Formula & Space group & Case & Functional & Remark & Result & observed \\
\hline
Zn$_2$SeTe & P3m1 & - & PET-OMAD-S (machine-learned potential) & - & isotropic shear modulus μ (Hill approximation) 24.79 GPa; VRH-averaged elastic modulus E 64.63 GPa; C11 89.75 GPa; C12 40.89 GPa; C13 31.26 GPa; C33 106.7 GPa & - \\
InGaPSb & Pmm2 & +1% biaxial strain in the (100) plane & PET-OMat-S (machine-learned potential) & - & orientation-averaged phonon thermal conductivity at 300 K 12.78 W/mK; κ$_l$,avg (300 K, no isotope scattering) 12.94 W/mK & - \\
In$_5$Al$_2$As$_4$Bi$_3$ & R3m & - & r2SCAN & - & E$_f$ -0.21 eV atom⁻¹ & - \\
BaBO3 & P1 & - & PBEsol & - & static k value 8.7 & - \\
CsKCd$_2$OSe$_2$ & Cm & - & MACE-MPA-0 (machine-learned potential) & - & bulk modulus B 16 GPa & - \\
NaRbTe & F$\bar{4}$3m & - & r2SCAN & - & atomic volume 43.2 Å³/atom & - \\
Sr$_8$Co$_3$Ru & Pm$\bar{3}$m & same cell size and shape as Sr$_8$RuIr$_3$ & PBEsol & - & density of states within about 0.4 eV of the Fermi energy 1.813 states/eV per atom; near-E$_F$ spin polarization -49.70 %; largest atomic spin magnetic moment 0.714 μB & - \\
MgAl2HfO6 & R3 & - & r2SCAN & - & calculated smallest direct gap 5.864 eV & - \\
PdCu$_2$ & C2/m & under uniaxial strain of +1.2% in the [100] direction & r2SCAN+D3(BJ)-ATM & - & atomic volume 12.6 Å³/atom & - \\
zirconium monogermanide (ZrGe) & Fm$\bar{3}$m & - & OFR2 & - & density of states within about 0.2 eV of the Fermi energy 0.234 states/eV per atom; ⟨v$_F$⟩ 4.814 10⁵ m/s & - \\
Ga$_2$Al$_2$As$_3$Bi & Cmm2 & - & LDA & - & bulk modulus B 66 GPa & - \\
Au$_2$AgCu & Immm & - & LDA & - & calculated energy band gap 0.00 eV & - \\
LiFeCl$_4$ & I$\bar{4}$ & - & HISS & doubtful: it relaxed to a cell whose proportions differ from the given one's by over 8% & C33 8.67 GPa; C44 3.44 GPa; largest atomic spin magnetic moment 4.113 μB; Poisson's ratio (Voigt–Reuss–Hill average) 0.219; longitudinal wave speed c$_L$ in a polycrystal 1.885 km/s; polycrystalline transverse sound velocity 1.130 km/s & - \\
W$_2$VSi$_6$ & C222 & - & PET-OMat-S (machine-learned potential) & - & E$_f$ -0.35 eV atom⁻¹ & - \\
PoTe3Se8 & C2 & - & rVV10 & - & E$_f$ -0.02 eV atom⁻¹ & - \\
3R-molybdenum disulfide & R3m & under uniaxial strain of +3% in the [0001] direction, other dimensions fixed & r2SCAN+rVV10 & - & calculated energy band gap 1.16 eV & - \\
CsNaTa$_2$O$_6$ & Fm$\bar{3}$m & - & MACE-MPA-0+D3(BJ) (machine-learned potential) & - & longitudinal wave speed c$_L$ in a polycrystal 6.588 km/s; polycrystalline transverse sound velocity 3.839 km/s; Debye temperature from elastic constants 535.3 K & - \\
ZrAuF$_6$ & P$\bar{1}$ & - & HSE06+D3(BJ) & - & atomic volume 15.6 Å³/atom & - \\
CsBiSeTe & R3m & - & mBEEF & doubtful & hole effective mass m$_h$* harmonically averaged over directions 0.763 m_e & - \\
CsRbAuSb & P2$_1$/m & - & B3LYP & - & calculated smallest direct gap 1.951 eV & - \\
TaCoNiCu & Pmmm & - & mBEEF & - & E$_f$ -0.01 eV atom⁻¹ & - \\
Ti2TaNb3 & Cmmm & on the lattice of Ti2TaMo3 & TM & - & density of states within about 0.2 eV of the Fermi energy 1.662 states/eV per atom & - \\
SnGeS4 & I-4 & +1.5% biaxial strain in the (100) plane & LDA & without LO-TO splitting & top zone-centre optical mode 384 cm⁻¹ & - \\
MoVC & P2$_1$/m & - & PET-OMat-S (machine-learned potential) & - & atomic volume 11.8 Å³/atom & - \\
damiaoite (PtIn$_2$) & - & - & SCAN+rVV10 & - & atomic volume 21.1 Å³/atom & volume 21.48 Å³/atom (diffraction) \\
RuCu$_3$ & Cmmm & - & r2SCAN & without LO-TO splitting & top zone-centre optical mode 268 cm⁻¹ & - \\
ditantalum silicide (Ta$_2$Si) & I4/mcm & under uniaxial strain of -1.2% in the [100] direction & HSE06 & - & calculated energy band gap 0.00 eV & unstrained Ta2Si (I4/mcm): band gap 0 eV (metallic, no gap) \\
tetragonal PbTiO3 & P4mm & +2% biaxial strain in the (110) plane & r2SCAN & - & strain energy per atom 6.039 meV atom⁻¹; mean in-plane stress σ$_∥$ (positive = tensile) 3.530 GPa & - \\
VPd$_2$Cu & P4/mmm & - & mBEEF & - & density of states within about 0.2 eV of the Fermi energy 0.813 states/eV per atom; ⟨v$_F$⟩ 3.647 10⁵ m/s & - \\
RbNaSc$_2$S$_4$ & P$\bar{6}$m2 & - & PET-OMAD-S (machine-learned potential) & - & isotropic shear modulus μ (Hill approximation) 30.26 GPa; VRH-averaged elastic modulus E 76.07 GPa; C11 100.6 GPa; C12 30.49 GPa; C13 27.71 GPa; C33 96.20 GPa & - \\
CoNiCu & I4mm & - & PBEsol & - & total magnetic moment per atom 0.73 μ_B/atom & - \\
MgZnTe$_2$ & R3m & - & PBEsol & - & min. optical phonon freq. at Γ (imag. as negative) 37.11 cm⁻¹; orientation-averaged phonon thermal conductivity at 300 K 8.304 W/mK; κ$_{lat}$ ⊥ c at 300 K 8.644 W/mK; κ$_{ph}$ ∥ c at 300 K 7.623 W/mK; κ$_l$,avg (300 K, no isotope scattering) 8.541 W/mK & - \\